crystal; symmetry; system; functional; volume [Å³ per atom]; experimental value
infinite-layer CuO₂Sr; No. 123; -; AM05; 13.1; -
AgIrS₂; No. 166; -; MACE-MPA-0 (machine-learned potential); 20.4; -
Cu3Al2GaS6; C2/m; -; r2SCAN meta-GGA; 18.8; -
Ga₂NbTa₂; No. 127; -; r2SCAN meta-GGA; 16.5; -
aluminum arsenide (AlAs); -; +1% biaxial strain in the (111) plane; DFT (PBEsol); 23.2; unstrained AlAs (F-43m): volume = 22.67 Å³/atom (diffraction)
BiI₆InRb₂; No. 146; at 3 GPa; HSE06 hybrid DFT; 40.6; -
PdPtRh₂; No. 119; -; r2SCAN+SOC; 14.4; -
CdCl₆Na₂Pb; No. 146; +0.5% uniaxial strain along [1-100]; PBEsol+D3; 24.9; -
Au₂IrZn₃; No. 123; -; MACE-MPA-0 (machine-learned potential); 15.4; -
NbNi6Ga; P4/mmm; -; MACE-MPA-0 (machine-learned potential); 11.9; -
LaN₄Sc₃; No. 123; -; r2SCAN-L; 13.4; -
hexagonal Na3P; P63/mmc; -; vdW-DF-cx; 23.9; volume = 23.32 Å³/atom (165 K, diffraction)